DFT results

rVV10 run on AlSeCl7 (P1) (remark: without LO-TO splitting) finished: highest Γ-point phonon frequency = 506 cm-1
MACE-MPA-0 (machine-learned potential) run on PdPt₃ (I4/mmm) (remark: without LO-TO splitting) finished: highest Γ-point phonon frequency = 190 cm-1
PET-OMat-S (machine-learned potential) run on Zn2STe (P-4m2) (remark: without LO-TO splitting) finished: highest Γ-point phonon frequency = 247 cm-1
DFT-LDA run on Ag₂CdGeSe₂Te₂ (C2) (remark: without LO-TO splitting) finished: highest Γ-point phonon frequency = 252 cm-1
HSE run on L12 TiRh₃ (remark: without LO-TO splitting) finished: highest Γ-point phonon frequency = 232 cm-1
GGA-PBEsol run on Sr₂PdCuAs₂ (P-6m2) (remark: without LO-TO splitting) finished: highest Γ-point phonon frequency = 241 cm-1
HSE run on La₂CuAsS₅ (Ima2) (remark: without LO-TO splitting) finished: highest Γ-point phonon frequency = 396 cm-1
r²SCAN run on NiO (P3m1) (remark: without LO-TO splitting) finished: highest Γ-point phonon frequency = 556 cm-1; vs lab value: NiO (R-3m): highest zone-centre phonon 398.6 cm⁻¹ (295 K, infrared reflectivity)
GGA-PBEsol run on Hg₃STe₂ (P6₃mc) (remark: without LO-TO splitting) finished: highest Γ-point phonon frequency = 247 cm-1
MACE-MPA-0+D3(BJ) (machine-learned potential) run on ScSeF (C2/m), (001) plane strained biaxially by +2.25%, remaining dimensions unchanged (remark: without LO-TO splitting) finished: highest Γ-point phonon frequency = 330 cm-1
GGA-PBEsol run on Li₃NbO₄ (I4/mmm), at 1.5 GPa (remark: without LO-TO splitting) finished: highest Γ-point phonon frequency = 687 cm-1
r²SCAN run on Al2SSe2 (Imm2) (remark: without LO-TO splitting) finished: highest Γ-point phonon frequency = 491 cm-1
GGA-PBEsol run on Ta₂Co (I4/mcm), (001) plane strained biaxially by -3%, remaining dimensions unchanged (remark: without LO-TO splitting) finished: highest Γ-point phonon frequency = 354 cm-1
r²SCAN run on Al₄NP₂As (Amm2) (remark: without LO-TO splitting) finished: highest Γ-point phonon frequency = 561 cm-1
r²SCAN run on MgGeSb₂ (I-42d) (remark: without LO-TO splitting) finished: highest Γ-point phonon frequency = 258 cm-1
r²SCAN run on Ba₄SrTe₅ (R-3m), [0001] axis strained uniaxially by +1.2% (remark: without LO-TO splitting) finished: highest Γ-point phonon frequency = 145 cm-1
r2SCAN+D3(BJ)-ATM run on thortveitite-type Sc₂Si₂O₇, under biaxial strain of +1.5% in the (100) plane (remark: without LO-TO splitting) finished: highest Γ-point phonon frequency = 1163 cm-1
r²SCAN run on BaScGeF (P4/nmm), under biaxial strain of +2% in the (110) plane (remark: without LO-TO splitting) finished: highest Γ-point phonon frequency = 256 cm-1
GGA-PBEsol run on Ag₃AsO₄ (P-43n), under biaxial strain of +2% in the (001) plane (remark: without LO-TO splitting) finished: highest Γ-point phonon frequency = 727 cm-1
MACE-MPA-0 (machine-learned potential) run on MgCu₂GeTe₄ (I-42m), under biaxial strain of +4.5% in the (001) plane (remark: without LO-TO splitting) finished: highest Γ-point phonon frequency = 206 cm-1
GGA-PBEsol run on K₂HfTeO₆ (Fm-3m) (remark: without LO-TO splitting) finished: highest Γ-point phonon frequency = 838 cm-1
HSE run on CsRbV2N4 (F-43m), -2% uniaxial strain along [110] (remark: without LO-TO splitting) finished: highest Γ-point phonon frequency = 1105 cm-1
PET-OMAD-S (machine-learned potential) run on Ba₂AuBi (Fm-3m) (remark: without LO-TO splitting) finished: highest Γ-point phonon frequency = 84 cm-1
GGA-PBEsol run on EuNiGe₃ (I4mm) (remark: without LO-TO splitting) finished: highest Γ-point phonon frequency = 270 cm-1